Within r2SCAN, SrAg2Sn2 [I4/mmm, no. 139] is found to have an average volume per atom of 26 A^3/atom. Experiment gives it a volume of 25.58 Å³/atom (diffraction).